DFT results

ordered Ti4Mo0.5W0.5Ir3 (I4/mmm) by PBEsol -> E_f -0.69 eV atom⁻¹
YScO4 (Cm), (001)-plane biaxial strain: -1% by HSE06 -> computed E_g (direct) 5.630 eV, directionally averaged hole effective mass (harmonic mean) 2.035 mₑ, elastic strain energy 2.266 meV atom⁻¹, mean in-plane stress σ_∥ (positive = tensile) -2.924 GPa
Mn7Fe2O6 (C2/m) by PET-OMat-S (machine-learned potential) (remark: doubtful: it relaxed to a cell whose proportions differ from the given one's by over 8%) -> frequency of the lowest Γ-point optical mode (negative values denote imaginary frequencies) -51.91 cm^-1
NaMoTl2F6 (Fm-3m) by PBEsol -> magnetization M 0.30 μB per atom
barium ferroniobate (Ba2FeNbO6) (Fm-3m) by r2SCAN (remark: doubtful) -> average electron effective mass 0.72 mₑ
ordered Sc0.5Ga0.25Al0.25N (I-4), +3% axial strain in the [110] direction by MACE-MPA-0 (machine-learned potential) -> volume 12.9 Å3/atom
zinc aluminate (ZnAl2O4) (P-42m) by GW (G0W0@r2SCAN) -> computed E_g (direct) 5.937 eV
NbZr3Se5Te3 (P3m1), fixed NbMo3Se5Te3 cell by HSE06+D3(BJ) -> electronic DOS in a window of about ±0.4 eV centered on the Fermi energy 0.570 states/eV per atom
Sc6Ru4FeCo (P4/mmm), +1% axial strain in the [100] direction by HSE06 (remark: doubtful: the cell isn't fully relaxed) -> electronic DOS in a window of about ±0.4 eV centered on the Fermi energy 0.414 states/eV per atom, DOS spin polarization near E_F -13.50 %, highest spin moment of any atom 3.162 Bohr magnetons, elastic strain energy -0.966 meV atom⁻¹, uniaxial stress (tension positive) 2.972 GPa
Pt4NiAl2Ru3 (Amm2) by MACE-MPA-0 (machine-learned potential) (remark: without LO-TO splitting) -> highest phonon wavenumber at q = 0 (without LO–TO splitting) 273 cm^-1
Sc2Al3InN6 (P1) by PBEsol -> absorption edge at α = 10 μm⁻¹ 3.472 eV, reflectance at 589 nm 20.75 %, n at 589 nm 2.673, k (589 nm) 0.000, n at 193 nm 1.873, k (193 nm) 1.806
ZrAgGe2 (P4/nmm) by PBEsol -> volume 17.5 Å3/atom
CaLaAuZn (F-43m) by optB86b-vdW -> volume 24.8 Å3/atom
C10HgMn2O10 (P-1), (010)-plane biaxial strain: +4.5% by rVV10 -> volume 16.0 Å3/atom; vs lab value: unstrained C10HgMn2O10 (P-1): volume = 16.19 Å³/atom (diffraction)
europium(III) oxybromide (EuOBr) (P4/nmm), +0.8% axial strain in the [001] direction by HSE06+D3(BJ) -> magnetization M 2.00 μB per atom
LaAuZn (Pnma) by r2SCAN+SOC (remark: doubtful: it includes the strain energy of another functional's geometry) -> E_f -0.75 eV atom⁻¹